Simulation summary

ordered SnS1.5Se0.5 (space group Pmc2_1), 2D sheet, 1-layer slab
functional: MACE-MPA-0+D3(BJ) (machine-learned potential)
formation energy: -0.42 eV per atom

kesterite CZTSe (space group I-4)
functional: MS2
remark: doubtful: it includes the strain energy of another functional's geometry
formation energy: -0.34 eV per atom
expt.: formation enthalpy -392 kJ/mol, or -0.5079 eV/atom (calorimetry of direct synthesis from the elements)

PtSTe (space group P3m1), 2D sheet, 1-layer slab
functional: PBE+D3(BJ)
formation energy: -0.16 eV per atom

beta-LiAl (space group Fd-3m)
functional: PET-OMat-S (machine-learned potential)
formation energy: -0.19 eV per atom
expt.: formation enthalpy -48.6 kJ/mol (experimental value quoted from Barin's thermochemical tables)

Sn4Te3S3Se2, sheet
functional: PBEsol
formation energy: -0.24 eV per atom

Ga2AlAs2Sb (space group Cm)
functional: r2SCAN
remark: doubtful: it includes the strain energy of another functional's geometry
formation energy: -0.40 eV per atom

ordered SrSe0.75S0.25 (space group Pm-3m)
functional: SevenNet-l3i5+D3(BJ) (machine-learned potential)
formation energy: -2.16 eV per atom

TiSSe (space group P3m1)
functional: PBEsol
remark: doubtful: it includes the strain energy of another functional's geometry
formation energy: -1.26 eV per atom